Calculated properties

[PBE] Sr2ZrRuO6 in I4/m, no. 87, -0.8% biaxial strain in the (100) plane: density of states within about 0.2 eV of the Fermi level = 0.269 states/eV per atom, spin polarisation near the Fermi level = -98.97 %, largest spin moment on one atom = 1.084 μB, energy relative to the unstrained cell = 1.639 meV/atom, mean in-plane stress, positive in tension = -2.444 GPa
[LDA] CsMn2P2 in I4/mmm, -1.6% biaxial strain in the (001) plane: density of states within about 0.2 eV of the Fermi level = 0.631 states/eV per atom, spin polarisation near the Fermi level = -60.03 %, largest spin moment on one atom = 1.921 μB, energy relative to the unstrained cell = 4.170 meV/atom, mean in-plane stress, positive in tension = -2.163 GPa [observed: CsMn2P2 (I4/mmm): ordered moment 2.94 μB (for Mn, at 3.5 K, by neutron diffraction, on a powder)]
[r²SCAN+rVV10] HfVSe4 in C2/m, no. 12: density of states within about 0.2 eV of the Fermi level = 0.321 states/eV per atom, spin polarisation near the Fermi level = 59.63 %, largest spin moment on one atom = 1.459 μB
[LDA] CdZnO2 in P4/mmm: density of states within about 0.2 eV of the Fermi level = 0.082 states/eV per atom
[r²SCAN] Ti2NbN3 in Pmmm, no. 47: calculated band gap = 0.0 eV
[LAK] Se in Pbam (remark: doubtful): mean Fermi velocity = 11.58 10⁵ m/s
[r²SCAN] In2GaYN4 in Pm, no. 6, at 3 GPa: longest distance from Y to its first shell of neighbours = 2.293 Å, change in volume = -2.054 %
[PBEsol] ordered In0.375Ga0.25Al0.375P in Cm, no. 8: volume = 22 Å³ per atom